crystal; space group; method; computed VBM–CBM gap [eV]; observed
V2O5 (divanadium pentoxide); Fdd2; HSE06; 4.33; V2O5 (Pmmn): optical gap = 2.31 eV (powder, diffuse reflectance)
Tl2CaThTe4; I-42m; HSE06; 1.01; -
MgBe2H6; C2; HSE06; 6.28; -
AgF2 (argentic fluoride); P42/mnm; r²SCAN; 0.19; AgF2 (alpha-AgF2, Pbca): band gap = 2.2 eV (ceramic, spectroscopic ellipsometry)
Ga2GeSe; P-4m2; HSE06; 0.83; -
Tl2Mg3Te4; Ibam; HSE06; 2.14; -
K2CeS3; Cmmm; HSE06; 1.67; -
Zn2FeTaO6; R3; r²SCAN; 1.99; -
Na2TiN2; I-42d; HSEsol; 3.21; -
BiTeCl (bismuth tellurium chloride); P63mc; DD-r2SCANH with spin-orbit coupling; 0.99; band gap = 0.77 eV (an absorption edge that doping may raise slightly, at 5 K, by infrared transmission, on thin flakes)
CoFeO(PO4); C2/c; HSE06; 2.78; -
NaCa2N6; Immm; r²SCAN; 0.00; -
NiFeO(AsO4); C2/c; r2SCAN+U; 2.12; -
NaAgSe; F-43m; HSE06; 1.07; -
NaBiTi2O6 (BNT); P4mm; HSE06; 3.22; Bi0.5Na0.5TiO3 (rhombohedral perovskite, R3c): band gap = 3.3 eV
fluorite calcium difluoride; -; DD-r2SCANH; 12.69; band gap = 11.92 eV